With r2SCAN, we obtain for AlCa2PCl4 (P-3m1, trigonal) a V/N of 26.7 A^3/atom. Calculations on potassium indium aluminum selenide (K2InAlSe4) (I-42m, tetragonal) with r2SCAN+rVV10 yield a V/N of 26.8 A^3/atom. With r2SCAN, we obtain for potassium scandium zirconium oxide (KScZrO4) (P-421m, tetragonal) a V/N of 14.4 A^3/atom. With r2SCAN, we obtain for the W-Mo-Ni-Pd compound WMo2Ni3Pd3 (Pmmn, orthorhombic) a V/N of 13.5 A^3/atom. Calculations on manganese telluride (MnTe2) (P-3m1, trigonal) with r2SCAN+U yield a V/N of 28.0 A^3/atom. Experiment gives MnTe2 (Pa-3) a volume of 27.89 Å³/atom (diffraction). With r2SCAN, we obtain for hafnium zirconium nitride (HfZr5N4) (C2/m, monoclinic) a V/N of 14.5 A^3/atom. With r2SCAN, we obtain for calcium hafnium oxide (Ca2HfO4) (Pbam, orthorhombic) a V/N of 13.1 A^3/atom. With r2SCAN, we obtain for yttrium aluminum arsenide (YAlAs2) (P3m1, trigonal) a V/N of 24.5 A^3/atom.